Calculated properties

r2SCAN+rVV10 predicts that chromium thiochloride (Pmmn) (remark: the magnetic order is undecided) has a largest atomic moment of 2.76 μB, a magnetisation of 0.58 T and a lead of parallel spins over the best other order of 0.0 meV per magnetic atom.
r2SCAN+U predicts that Ca$_{3}$Mo$_{2}$O$_{7}$ (calcium molybdenum oxide) (Cc) has a largest atomic moment of 1.05 μB, a magnetisation of 0.00 T and a lead of parallel spins over the best other order of -39 meV per magnetic atom.
r2SCAN+U predicts that Li$_{4}$Mn$_{3}$V$_{3}$Sb$_{2}$O$_{16}$ (P1) (remark: the magnetic order is undecided) has a largest atomic moment of 4.03 μB, a magnetisation of 0.24 T and a lead of parallel spins over the best other order of -6 meV per magnetic atom.
HSE06 hybrid DFT gives Ba17PbCr12S36 (C2) (remark: the magnetic order is undecided) a largest atomic moment of 2.89 μB and a magnetisation of 0.00 T.
r2SCAN+U predicts that inverse spinel nickel gallium oxide (Imma) has a largest atomic moment of 1.69 μB, a magnetisation of 0.00 T and a lead of parallel spins over the best other order of -6 meV per magnetic atom.
HSE06 hybrid DFT predicts that CaMg$_{28}$Cr$_{2}$VO$_{32}$ (Fmm2) (remark: the magnetic order is undecided) has a largest atomic moment of 3.10 μB, a magnetisation of 0.10 T and a lead of parallel spins over the best other order of -23 meV per magnetic atom.
r2SCAN+rVV10 gives intermetallic ScTi (Pbcm) a largest atomic moment of 0.61 μB, a magnetisation of 0.00 T, a size of the spin polarisation at Fermi level of 0.00 % and a lead of parallel spins over the best other order of -18 meV per magnetic atom.
r2SCAN meta-GGA gives AgZr7O16 (P1) (remark: the magnetic order is undecided) a largest atomic moment of 0.42 μB, a magnetisation of 0.04 T and a lead of parallel spins over the best other order of -1 meV per magnetic atom.
r2SCAN+U gives Fe$_{7}$(BP$_{4}$O$_{16}$)(PO$_{4}$)$_{4}$ (P1) (remark: the magnetic order is undecided) a largest atomic moment of 3.87 μB, a magnetisation of 0.08 T and a lead of parallel spins over the best other order of -14 meV per magnetic atom.
r2SCAN+rVV10 predicts that La$_{4}$InSb$_{2}$ (lanthanum indium antimonide) (I$\bar{4}$2d) (remark: the magnetic order is undecided) has a largest atomic moment of 0.07 μB, a magnetisation of 0.03 T, a size of the spin polarisation at Fermi level of 10 % and a lead of parallel spins over the best other order of 1 meV per magnetic atom.
r2SCAN meta-GGA gives Th6Mn23-type Hf$_{6}$Co$_{23}$ a largest atomic moment of 2.15 μB, a magnetisation of 1.05 T, a size of the spin polarisation at Fermi level of 29 % and a lead of parallel spins over the best other order of 53 meV per magnetic atom. Experimentally, Hf6Co23 (Fm-3m) has a saturation moment per atom of 0.523 μB (Th6Mn23 type).
r2SCAN+rVV10 predicts that Mn$_{2}$TaSe$_{6}$ (manganese tantalum selenide) (C2/m) has a largest atomic moment of 3.51 μB, a magnetisation of 0.40 T, a size of the spin polarisation at Fermi level of 77 % and a lead of parallel spins over the best other order of 20 meV per magnetic atom.
r2SCAN meta-GGA predicts that L21 Cu$_{2}$MnAl has a largest atomic moment of 3.73 μB, a magnetisation of 0.86 T, a size of the spin polarisation at Fermi level of 9 % and a lead of parallel spins over the best other order of 96 meV per magnetic atom. Measurements on Cu2MnAl (Fm-3m) find an ordered moment of 3.7 μB (for Mn, 77 K, neutron diffraction) and a saturation magnetisation of 0.912 T (0 K).
r2SCAN+rVV10 predicts that Mg$_{3}$MnTe$_{4}$ (magnesium manganese telluride) (I$\bar{4}$2m) has a largest atomic moment of 4.41 μB, a magnetisation of 0.00 T and a lead of parallel spins over the best other order of -3 meV per magnetic atom.
r2SCAN meta-GGA gives Ti$_{5}$CuSb$_{2}$ (titanium copper antimonide) (I4/mcm) a largest atomic moment of 0.37 μB, a magnetisation of 0.00 T, a size of the spin polarisation at Fermi level of 0.00 % and a lead of parallel spins over the best other order of -4 meV per magnetic atom.
r2SCANh gives Bi$_{3}$Ge$_{6}$MoO$_{18}$ (P3) (remark: the magnetic order is undecided) a largest atomic moment of 1.58 μB, a magnetisation of 0.09 T and a lead of parallel spins over the best other order of 0.0 meV per magnetic atom.
r2SCAN meta-GGA gives Ti$_{4}$MnSb$_{2}$ (titanium manganese antimonide) (I4/mcm) a largest atomic moment of 2.36 μB, a magnetisation of 0.08 T, a size of the spin polarisation at Fermi level of 52 % and a lead of parallel spins over the best other order of 31 meV per magnetic atom.
r2SCAN meta-GGA predicts that β-USi2 (P6/mmm) has a largest atomic moment of 2.14 μB, a magnetisation of 0.00 T, a size of the spin polarisation at Fermi level of 0.00 % and a lead of parallel spins over the best other order of -59 meV per magnetic atom.
r2SCAN+U predicts that Sr7Cu8VO16 (Imm2) (remark: the magnetic order is undecided) has a largest atomic moment of 1.56 μB, a magnetisation of 0.06 T, a size of the spin polarisation at Fermi level of 2 % and a lead of parallel spins over the best other order of -2 meV per magnetic atom.
r2SCAN+U+rVV10 predicts that AlCrO$_{3}$ (aluminum chromium oxide) (P2$_{1}$/m) has a largest atomic moment of 2.43 μB, a magnetisation of 0.00 T and a lead of parallel spins over the best other order of -7 meV per magnetic atom.
r2SCAN meta-GGA predicts that FeCo6Ga3 (P21/m) has a largest atomic moment of 3.04 μB, a magnetisation of 1.13 T, a size of the spin polarisation at Fermi level of 25 % and a lead of parallel spins over the best other order of 19 meV per magnetic atom.
r2SCAN meta-GGA predicts that Ba$_{3}$NbO$_{6}$ (barium niobium oxide) (P1) (remark: the magnetic order is undecided) has a largest atomic moment of 0.53 μB, a magnetisation of 0.07 T and a lead of parallel spins over the best other order of 0.0 meV per magnetic atom.
r2SCAN meta-GGA gives MoMnAs$_{2}$ (molybdenum manganese arsenide) (Pmn2$_{1}$) a largest atomic moment of 3.38 μB, a magnetisation of 0.55 T, a size of the spin polarisation at Fermi level of 9 % and a lead of parallel spins over the best other order of 139 meV per magnetic atom.
r2SCAN+rVV10 gives SrY$_{2}$O$_{2}$ (strontium yttrium oxide) (I4/mmm) (remark: the magnetic order is undecided) a largest atomic moment of 0.12 μB, a magnetisation of 0.02 T and a size of the spin polarisation at Fermi level of 10 %.
r2SCAN+U predicts that Ca$_{8}$La$_{8}$CdCo$_{7}$Nb$_{8}$O$_{48}$ (P1) has a largest atomic moment of 2.62 μB, a magnetisation of 0.03 T and a lead of parallel spins over the best other order of -4 meV per magnetic atom.
r2SCAN+U+rVV10 gives CaNi4O8 (R-3m) a largest atomic moment of 1.68 μB, a magnetisation of 0.00 T and a lead of parallel spins over the best other order of -3 meV per magnetic atom.
r2SCAN+U predicts that Mg7NiO8 (P4/mmm) has a largest atomic moment of 1.66 μB, a magnetisation of 0.00 T and a lead of parallel spins over the best other order of -94 meV per magnetic atom.
r2SCAN meta-GGA gives Sc$_{5}$Te$_{2}$ (scandium telluride) (Cmcm) (remark: the magnetic order is undecided) a largest atomic moment of 0.47 μB, a magnetisation of 0.08 T, a size of the spin polarisation at Fermi level of 5 % and a lead of parallel spins over the best other order of 0.0 meV per magnetic atom.
r2SCAN+U gives Ba$_{4}$Mn$_{3}$O$_{10}$ (barium manganese oxide) (Cmce) a largest atomic moment of 2.55 μB, a magnetisation of 0.00 T and a lead of parallel spins over the best other order of -20 meV per magnetic atom. Measurements on Ba4Mn3O10 (Cmce) find an ordered moment of 2.23 μB (orthorhombic, zigzag chains of face-sharing trimers, powder, for Mn, neutron diffraction).
r2SCAN meta-GGA predicts that intermetallic FePt$_{2}$ (I4/mmm) has a largest atomic moment of 3.34 μB, a magnetisation of 1.05 T, a size of the spin polarisation at Fermi level of 41 % and a lead of parallel spins over the best other order of 14 meV per magnetic atom.
r2SCAN meta-GGA gives Sr13Ir2 (P-1) (remark: the magnetic order is undecided) a largest atomic moment of 0.05 μB, a magnetisation of 0.02 T and a size of the spin polarisation at Fermi level of 6 %.
r2SCAN meta-GGA gives LaMnAl11 (C2/m) a largest atomic moment of 2.76 μB, a magnetisation of 0.00 T, a size of the spin polarisation at Fermi level of 0.00 % and a lead of parallel spins over the best other order of -43 meV per magnetic atom.